Computed values

| Compound | Symmetry | System | experiment | Functional | Remark | Result |
|---|---|---|---|---|---|---|
| NaCl-type SrO | - | r2SCAN-optimized structure | smallest direct gap = 5.79 eV (NaCl type, single crystal, 2 K, direct gap at X point) | PBEsol-1/2 | - | calculated least direct gap 5.97 eV |
| ErVO4 | I41/amd | - | volume = 13.17 Å³/atom (diffraction) | HSEsol | - | volume 13 Å³/atom |
| Li2Pt3B | P4332 | - | - | r2SCAN+D3 | - | formation energy -0.6 eV/atom |
| rocksalt CoO | - | - | zone-centre LO phonon = 542 cm⁻¹ (NaCl structure) | MS2 | the mean of the levels into which its lower symmetry splits it; the same as its TO mode, since it is a metal in this method | LO phonon at Γ 339 cm⁻¹ |
| Cr | Im-3m, #229 | - | a = 2.884 Å (α cI2) | PBE+D3 | - | lattice constant a 2.832 Å |
| SrGe2 | P-3m1 | - | a = 4.104, c = 5.165 Å (experimental value quoted from Evers et al.) | r²SCAN | - | lattice constant a 4.122 Å; lattice constant c 5.169 Å |
| B1 AgCl | - | - | a = 5.558 Å (rock salt) | r²SCAN | - | lattice constant a 5.546 Å |
| VOCl | Pmmn, #59 | - | formation enthalpy = -607 kJ/mol, or -2.097 eV/atom (298.15 K) | rVV10 | - | formation energy -2.0 eV/atom |
| hexagonal LaBr3 | P63/m, #176 | - | volume = 30.98 Å³/atom (diffraction) | r2SCAN+D3 | - | volume 31 Å³/atom |
| monazite-type CePO4 | - | - | - | PBE+D3 | - | magnetic moment 0.2 μB/atom |
| monoclinic LaPO4 | - | - | bulk modulus = 99 GPa (monazite) | BLYP | - | bulk modulus 96 GPa |
| xenotime TmPO4 | - | - | bulk modulus = 144 GPa (zircon, 300 K, high-pressure XRD) | B3LYP, Reuss's bound, as under hydrostatic pressure | - | bulk modulus 144 GPa |
| Ni3Ti-type HfPd3 | - | - | a = 5.595, c = 9.192 Å (diffraction) | r2SCAN0 | - | lattice constant a 5.594 Å; lattice constant c 9.195 Å |
| alpha-Al2O3 | - | - | band gap = 8.8 eV | GGA-PBE | - | calculated least direct gap 5.87 eV |
| stannite Cu2ZnGeSe4 | - | - | - | r²SCAN | - | cohesive energy 3.34 eV per atom |
| KAg11V4O16 | Pbca | - | - | LAK | - | volume 15 Å³/atom |
| RbBi2 | Fd-3m, #227 | - | - | optB88-vdW | - | volume 37 Å³/atom |
| hübnerite (MnWO4) | - | - | bulk modulus = 131 GPa (single crystal, high-pressure single-crystal diffraction of Macavei and Schulz) | PBE+D3 | D3 may have made this false | bulk modulus 129 GPa |
| Tl2CdSnSe4 | I-42m, #121 | - | band gap = 1.39 eV (optical) | r2SCANh | - | calculated band gap 1.5 eV |
| LiCa3OsO6 | R-3c, #167 | - | - | revPBE | - | formation energy -2.1 eV/atom |
| Ni3B | Pnma, #62 | - | volume = 9.48 Å³/atom (293 K, diffraction) | B3LYP | - | volume 10 Å³/atom |
| pyrophanite (MnTiO3) | R-3, #148 | based on the r²SCAN + U crystal structure | - | G0W0@r2SCAN+U | - | calculated least direct gap 3.57 eV |
| inverse spinel MgFe2O4 | Imma, #74 | - | - | HSEsol | the highest polar mode's | TO phonon at Γ 707 cm⁻¹ |
| B2 PdAl | Pm-3m, #221 | - | PdAl (phase not stated): formation enthalpy = -39 kcal/mol (298 K) | BLYP | - | formation energy -0.8 eV/atom |